Simulation summary

Al3IrTa2 in P63/mmc, hexagonal by optB88-vdW -> density of states within about 0.4 eV of the Fermi energy 0.527 states/eV per atom
AuRuBa4 in C2/m, monoclinic by r2SCAN -> density 5.269 g/cc, mean nearest-neighbor separation 3.037 angstrom, unit-cell edge length a 14.63 angstrom, b-axis length 4.692 angstrom, c 7.993 angstrom, β (conventional cell) 103.2 deg
AlCoNbLi in P-43m, cubic by HSE06 -> calculated bandgap energy 0.00 eV
Ga2Ir3Fe in P4/mmm, tetragonal, +2% biaxial strain in the (110) plane by PBEsol+DMFT -> largest lasting magnetic moment of any d shell in the paramagnetic regime 2.883 μB, max. d-shell μ_inst 3.030 μB
Co7Ti in Fm-3m, cubic by r2SCAN-L (remark: doubtful: it includes the strain energy of another functional's geometry) -> heat of formation -0.07 eV per atom
K4Ag3AuZr2S8 in C2, +0.8% uniaxial strain along [001] by HSE06 (remark: doubtful) -> hole effective mass (harmonic mean over directions) 0.759 mₑ
CdSr2SeO6 in Fm-3m, cubic, on the lattice of Ba2CdSeO6 by BEEF-vdW -> longitudinal wave speed cL in a polycrystal 4.703 km s⁻¹, isotropic aggregate VS 2.260 km s⁻¹, Debye temperature ΘD from the average sound velocity 311.3 K
Mn2HfP2 in I4/mmm, tetragonal by RPA@r2SCAN (remark: doubtful: it includes the strain energy of another functional's geometry) -> heat of formation -0.73 eV per atom
InScS3 in P2/m, monoclinic by r2SCAN -> calculated bandgap energy 1.04 eV
PF3 in Ama2, orthorhombic, +0.75% biaxial strain in the (100) plane by r2SCAN+D3(BJ) (remark: doubtful) -> hole effective mass (harmonic mean over directions) 5.706 mₑ
Ga2Al2N2PAs in Amm2, orthorhombic, Amm2 order with 67% unlike pairs by TM (remark: doubtful: it includes the strain energy of another functional's geometry) -> energy relative to the Cm ordering -4.001 meV/atom
PbSr2O4 in I4/mmm, tetragonal by HSE06 -> heat of formation -2.01 eV per atom; vs experimental value: PbSr2O4 (Pbam): formation enthalpy = -1565 kJ/mol (powder, 298.15 K, isoperibol solution calorimetry in 6M HCl)
ZrGeO4 in I-4m2, tetragonal by SevenNet-l3i5+D3(BJ) (machine-learned potential) -> lowest zone-centre optic mode frequency (negative when imaginary) 130.2 1/cm
Bi4Rh3CoP4 in P1, triclinic by MACE-MPA-0 (machine-learned potential) (remark: without LO-TO splitting) -> highest optical phonon frequency at Γ 331 1/cm
Sc2Ca2O5 in P4/mmm, tetragonal by r2SCAN+rVV10 -> effective mass of electrons 0.77 mₑ
Mo3Zr4 in I4/mmm, tetragonal by PET-OMat-S (machine-learned potential) -> heat of formation 0.02 eV per atom
CaPtGa6 in P4/mmm, +1% biaxial strain in the (001) plane by PET-OMAD-S (machine-learned potential) -> average volume per atom 18.7 Å3/atom
MnAu5Ag4 in P2/m, monoclinic by r2SCAN+rVV10 (remark: not the ground state) -> density of states within about 0.2 eV of the Fermi energy 0.277 states/eV per atom, spin polarization around the Fermi energy -13.66 %, highest spin magnetic moment among all atomic sites 4.316 μB
Ba2CoAuN in P4/mmm, +1% biaxial strain in the (001) plane by PBEsol -> calculated bandgap energy 0.00 eV
In3LuSr2O8 in R-3m, rhombohedral by HSE06 -> heat of formation -2.33 eV per atom
ZrSrSeO6 in P312, trigonal, on the lattice of SrZrTeO6 by HSE06 -> calculated Eg (direct) 3.630 eV
RuGe2 in P4/mmm, tetragonal by OFR2 -> density of states within about 0.2 eV of the Fermi energy 0.242 states/eV per atom, average Fermi velocity 3.245 10⁵ m/s
RuScNa2O6 in I4/mmm, tetragonal by vdW-DF -> calculated bandgap energy 0.00 eV
Al8Au in I4/mmm, tetragonal by HSE06 -> calculated bandgap energy 0.00 eV
Sn2Ge13Si in P3m1, trigonal by HSE06 -> calculated bandgap energy 0.00 eV
Ga2PSb in Pmc21, orthorhombic by r2SCAN -> heat of formation -0.31 eV per atom
C22H12S4 in P-1, triclinic, at 2 GPa by r2SCAN+rVV10 -> average volume per atom 9.7 Å3/atom; vs experimental value: C22H12S4 (P-1) at ambient pressure: volume = 10.92 Å³/atom (93 K, diffraction)
B2 GaCo in Pm-3m, cubic, +3.6% uniaxial strain along [001] by SCAN -> average Fermi velocity 2.875 10⁵ m/s, E_strain 6.022 meV/atom, stress along the uniaxial loading direction (positive for tension) 3.697 GPa
Ag3NO3Se in R3c, rhombohedral, +1.5% uniaxial strain along [1-100] by M06-SX -> calculated bandgap energy 2.17 eV
SrPdAuAsSb in P4/nmm by optB88-vdW -> average volume per atom 23.5 Å3/atom
Ag3Co5 in Pmm2, orthorhombic by AM05 (remark: doubtful: it includes the strain energy of another functional's geometry) -> heat of formation 0.45 eV per atom
C28H14O6 in P21/c, at 4 GPa by HSE06+D3(BJ) -> calculated Eg (direct) 0.996 eV, hole effective mass (harmonic mean over directions) 1.736 mₑ